Computed values

Q: What does B3PW91 give for LaBiO2S (space group I4mm)?
A: The calculated direct band gap is 3.186 eV.

Task: estimate the PBEsol result for TaNbC2 (space group R-3m).
Answer: ρλ figure of merit for basal-plane transport 7.529 10⁻¹⁶ Ω m² and ρ0 × λ (∥ c) 8.775 10⁻¹⁶ Ω m²

Q: What does PBEsol give for ZnPt4La (space group Cmmm)?
A: The calculated Eg is 0.0 eV.

Task: estimate the r2SCAN result for Sb2ScAlO6 (space group R3m) (+2.25% shear strain between [1-100] and [0001]).
Answer: mean nearest-neighbour distance 1.954 angstrom, min. Sc–1NN distance 1.994 angstrom and maximum first-shell Sc–neighbour separation r_max 2.299 angstrom

Q: What does PBEsol+SOC give for inverse Heusler Fe2CoSi (space group F-43m)?
A: The magnetization M is 1.2 μB/atom.
Experiment gives Fe2CoSi (F-43m) a saturation moment per atom of 1.248 μB (inverse Heusler Xa (Hg2CuTi type)).

Task: estimate the PET-OMat-S (machine-learned potential) result for IrSi2 (space group Cmce) (remark: without LO-TO splitting).
Answer: maximum zone-center phonon frequency (no LO-TO splitting) 462 cm-1

Task: estimate the TASK result for CdMgLi2Sb2 (space group P-4m2).
Answer: mh* (harmonic average over directions) 0.263 m_e

Task: estimate the PBEsol result for CsRbLa2O4 (space group P-6m2) (+3% biaxial strain in the (0001) plane).
Answer: calculated Eg 3.1 eV

Q: What does PET-OMat-S (machine-learned potential) give for Ag3ZrY2 (space group P-3m1)?
A: The formation energy per atom is -0.2 eV atom⁻¹.

Q: What does PET-MAD-S 1.6 (machine-learned potential) give for GaIrSc (space group P-6m2)?
A: The bulk modulus B is 138 GPa.

Q: What does mBEEF give for Sr3OSe2 (space group P-3m1)?
A: The formation energy per atom is -2.4 eV atom⁻¹.

Task: estimate the BEEF-vdW result for Li2ReBr6 (space group R-3) (remark: not the ground state; doubtful).
Answer: mh* (harmonic average over directions) 2.307 m_e

Task: estimate the r2SCAN result for Pb5C4Ge (space group I-4m2) (remark: without LO-TO splitting).
Answer: maximum zone-center phonon frequency (no LO-TO splitting) 510 cm-1

Q: What does LDA give for PtAu (space group R-3m)?
A: The formation energy per atom is 0.0 eV atom⁻¹.

Task: estimate the LDA result for Fe3SnAl2 (space group P4/mmm) (on the lattice of Fe3GaAl2).
Answer: magnetization M 0.2 μB/atom

Task: estimate the r2SCAN result for Ca2Cu2PAs (space group P-6m2) (-1.6% uniaxial strain along [1-100]).
Answer: cell volume per atom 19 Å³ per atom

Q: What does PBEsol+D3 give for Ga2HgS2Se2 (space group C2) (at 2 GPa)?
A: The calculated Eg is 1.4 eV.

Q: What does OFR2 give for Mo (space group Im-3m) (+1.6% biaxial strain in the (111) plane)?
A: The mean density of states in a window of roughly ±0.2 eV centred on EF is 0.611 states/eV per atom, the Fermi velocity averaged over the Fermi surface is 7.899 10⁵ m/s, the directionally averaged bare plasma frequency is 8.474 eV, the Drude ħω_p (ab-plane component) is 8.473 eV, the ωp ∥ c is 8.475 eV and the directionally averaged resistivity–mean free path product is 6.175 10⁻¹⁶ Ω m².
In the lab, Mo (Im-3m) shows a product of resistivity and mean free path of 7.7 10⁻¹⁶ Ω m² (film, 295 K, by Fuchs' model, Fuchs-Sondheimer fit of resistivity against thickness). In the lab, unstrained Mo (Im-3m) shows a plasma energy of 7.5 eV and a plasma energy of 5.78 eV (from infrared Drude fit, optical).

Q: What does MACE-MPA-0 (machine-learned potential) give for EuIrGe2 (space group R-3m)?
A: The formation energy per atom is -0.6 eV atom⁻¹.

Task: estimate the PBEsol result for In2MgS2Te2 (space group C2) (remark: doubtful).
Answer: mh* (harmonic average over directions) 0.252 m_e

Q: What does r2SCAN give for RhLuH6 (space group R-3m)?
A: The formation energy per atom is -0.4 eV atom⁻¹.

Q: What does PBEsol give for ilmenite CdSnO3 (space group R-3) (-2.4% biaxial strain in the (10-10) plane)?
A: The lowest q = 0 optical phonon frequency ν_opt (minus sign if imaginary) is 106.2 cm-1.

Task: estimate the r2SCAN result for Sn3TiS5Se3 (space group R3m) (on the lattice of ZrSn3S5Se3).
Answer: calculated direct band gap 0.386 eV

Task: estimate the DD-RSH-CAM result for GaKGeS4 (space group I-4).
Answer: calculated direct band gap 4.845 eV

Q: What does r2SCAN give for PbS (lead sulfide) (space group P2_1/m) (at 3 GPa) (remark: doubtful)?
A: The static εr is 31.
In the lab, PbS (Fm-3m) at ambient pressure shows a static permittivity of 172 (300 K).

Task: estimate the PBEsol result for KGeP (space group P6_3mc) (remark: doubtful).
Answer: average ε∞ 9.481 and directionally averaged long-wavelength refractive index 3.079

Q: What does GW (G0W0@r2SCAN) give for TeS2 (tellurium disulfide) (space group C2) (+2.4% biaxial strain in the (100) plane)?
A: The calculated Eg is 1.7 eV.

Task: estimate the PBEsol result for PdCaN (space group P4/mmm).
Answer: bulk resistivity at room temperature 6 micro-ohm cm

Q: What does PBEsol+DMFT give for PdMnFe6B4 (space group Amm2)?
A: The largest persistent d-electron local moment in the paramagnet is 1.457 μ_B, the largest equal-time local magnetic moment of any d shell is 2.265 μ_B and the mass enhancement m*/m is 2.767.

Q: What does LDA give for InZnF6 (space group R-3)?
A: The mean density of states in a window of roughly ±0.2 eV centred on EF is 0.953 states/eV per atom.

Q: What does CAM-B3LYP give for Hg5CdS2Se4 (space group P1)?
A: The calculated Eg is 2.5 eV.

Task: estimate the LDA result for In2AgNiPd (space group P3m1).
Answer: formation energy per atom -0.2 eV atom⁻¹